Simulation summary

formula & symmetry & system & expt. & functional & remark & result \\
\hline
Mg2CuGaSe4 & I-4 & at 6 GPa & - & r2SCAN+D3(BJ) & - & calculated minimum direct band gap 1.946 eV \\
Au$_{2}$TiZn & P4/mmm & - & - & LDA (VWN) & - & electronic DOS in a window of about ±0.2 eV centered on the Fermi energy 0.842 states/eV per atom; average band velocity magnitude at E$_{F}$ 4.436 10⁵ m/s; largest atomic spin magnetic moment 0.000 Bohr magnetons \\
C14 Laves phase Cr$_{2}$Ti & - & - & - & DFT-r2SCAN & - & electronic DOS in a window of about ±0.4 eV centered on the Fermi energy 0.679 states/eV per atom \\
Ni$_{5}$Si & Cmmm & biaxially strained by +1.6% in the (001) plane & - & DFT-PBEsol & - & electronic DOS in a window of about ±0.2 eV centered on the Fermi energy 1.180 states/eV per atom; near-E$_{F}$ spin polarization -22.74 %; largest atomic spin magnetic moment 0.165 Bohr magnetons; strain energy 3.512 meV atom⁻¹; avg. in-plane stress (+ = tension) 3.402 GPa \\
Cu$_{4}$N$_{12}$OSb$_{6}$ & I$\bar{4}$3m & - & - & DFT-r2SCAN & - & electronic DOS in a window of about ±0.4 eV centered on the Fermi energy 0.655 states/eV per atom \\
Cd$_{2}$O$_{8}$Ru$_{3}$ & C2/m & - & - & DFT-r2SCAN & doubtful & V/N 12.1 Å³/atom \\
Mo$_{2}$Se$_{2}$Te$_{4}$Zr & P3m1 & - & - & MS1 & doubtful: it includes the strain energy of another functional's geometry & ΔE$_{f}$ -0.59 eV per atom \\
Bi$_{2}$Ga$_{2}$Se$_{5}$ & P$\bar{3}$m1 & - & - & rev-vdW-DF2 & - & V/N 25.4 Å³/atom \\
CoPt & Pnma & - & CoPt (P4/mmm): volume 13.34 Å³/atom (diffraction) & DFT-r2SCAN & - & V/N 13.3 Å³/atom \\
Bi$_{2}$Cd$_{3}$MgSb$_{2}$Sr$_{2}$ & Cm & - & - & MACE-MPA-0 (machine-learned potential) & - & V/N 32.1 Å³/atom \\
C$_{4}$MoZr$_{3}$ & I4/mmm & - & - & PET-OMAD-S (machine-learned potential) & - & ΔE$_{f}$ -0.71 eV per atom \\
Hg$_{3}$MgSe$_{4}$ & Pc & - & - & BEEF-vdW & - & calculated energy gap 0.00 eV \\
O$_{8}$Sn$_{2}$TaV & Immm & - & - & PBEsol+DMFT & - & maximum long-time d-shell magnetic moment in the paramagnetic phase 1.952 Bohr magnetons; largest instantaneous d-shell moment m$_{inst}$ 2.148 Bohr magnetons \\
HfO$_{8}$P$_{2}$Sr & P$\bar{3}$m1 & - & - & BEEF-vdW & - & directional harmonic mean hole mass ⟨1/m$_{h}$*⟩⁻¹ 2.251 m_0 \\
Ir$_{2}$O$_{8}$RuW & Cmm2 & +3% [100] uniaxial strain, lateral dimensions fixed & - & DFT (LDA) & - & electronic DOS in a window of about ±0.4 eV centered on the Fermi energy 0.533 states/eV per atom \\
GaSe$_{2}$Te$_{2}$TlZn & C2 & cell parameters taken from ZnInGaSe$_{2}$Te$_{2}$ & - & HSE03 & - & calculated minimum direct band gap 0.896 eV; directional harmonic mean hole mass ⟨1/m$_{h}$*⟩⁻¹ 0.203 m_0 \\
FeLaO$_{6}$Ru$_{2}$ & R3 & - & - & DFT-PBEsol & - & electronic DOS in a window of about ±0.2 eV centered on the Fermi energy 0.539 states/eV per atom; near-E$_{F}$ spin polarization 68.65 %; largest atomic spin magnetic moment 3.602 Bohr magnetons \\
Ag$_{2}$Cl$_{3}$Li & Cmmm & - & - & DFT-r2SCAN & - & ΔE$_{f}$ -1.08 eV per atom \\
Ag$_{3}$Sn$_{5}$ & Pmmm & - & - & DFT-PBEsol & - & ΔE$_{f}$ 0.05 eV per atom \\
WS2 & P-6m2 & +1.5% biaxial strain in the (0001) plane & - & HSE06+D3 & - & conduction-band effective mass 0.38 m_0 \\
Rh$_{3}$Ti$_{5}$ & Im$\bar{3}$m & - & - & HSE12s & without LO-TO splitting & maximum zone-center phonon frequency (no LO-TO splitting) 287 1/cm \\
rock-salt CaO & Fm$\bar{3}$m & -2.4% [110] uniaxial strain & unstrained CaO (Fm-3m): volume 13.94 Å³/atom (298 K, diffraction) & DFT-r2SCAN & - & V/N 13.6 Å³/atom \\
wurtzstannite CdCu$_{2}$GeS$_{4}$ & - & biaxially strained by -0.5% in the (010) plane & - & PET-MAD-S 1.6 (machine-learned potential) & - & strain energy 0.338 meV atom⁻¹; avg. in-plane stress (+ = tension) -0.560 GPa \\
Mg$_{4}$ScSe$_{5}$ & I4/mmm & - & - & rSCAN & - & electronic DOS in a window of about ±0.2 eV centered on the Fermi energy 0.234 states/eV per atom \\